crystal & symmetry & experiment & theory & result \\
\hline
BST50 (BaSrTi2O6) & Fm-3m & - & revTPSS & unit-cell parameter a 7.915 Å \\
tetragonal cesium superoxide & - & a = 6.28 Å (C11, face-centred tetragonal cell) & vdW-DF-cx & unit-cell parameter a 4.342 Å; c-axis lattice parameter 7.252 Å \\
Ru2CeSi2 & I4/mmm & a = 4.185, c = 9.794 Å (diffraction) & revTPSS & unit-cell parameter a 4.160 Å; c-axis lattice parameter 9.605 Å \\
MnCo2Ge & Fm-3m & a = 5.74 Å (L2_1 Heusler) & PBE+D3 & unit-cell parameter a 5.676 Å \\
hcp technetium & P63/mmc & a = 2.735, c = 4.388 Å (hcp, 298 K) & revPBE & unit-cell parameter a 2.761 Å; c-axis lattice parameter 4.416 Å \\
L12 PbPd3 & - & a = 4.036 Å (single crystal, powder X-ray diffraction) & LAK & unit-cell parameter a 4.201 Å \\
LaOs4Sb12 & Im-3 & a = 9.303 Å (X-ray diffraction) & r2SCAN+rVV10 & unit-cell parameter a 9.332 Å \\
rhombohedral bismuth triiodide & - & a = 7.5, c = 20.65 Å (DO5) & rVV10 & unit-cell parameter a 7.622 Å; c-axis lattice parameter 20.669 Å \\
LiCrGe2O6 & P21/c & a = 9.792, b = 8.715, c = 5.335 Å (monoclinic pyroxene, low-temperature, 2 K, neutron powder diffraction, on the paper's own axes) & vdW-DF2 & unit-cell parameter a 9.805 Å; lattice parameter b 8.941 Å; c-axis lattice parameter 5.480 Å; β 103.06 degrees \\
Ag7AsS6 & P213 & a = 10.475 Å (diffraction) & HSEsol & unit-cell parameter a 10.397 Å \\
Zn2EuP2 & P-3m1 & a = 4.078, c = 6.983 Å (15 K, powder XRD) & vdW-DF-cx & unit-cell parameter a 4.039 Å; c-axis lattice parameter 6.753 Å \\
trinickel disulfide (Ni3S2) & R32 & a = 5.74, c = 7.139 Å (heazlewoodite) & PBEsol & unit-cell parameter a 5.641 Å; c-axis lattice parameter 6.995 Å \\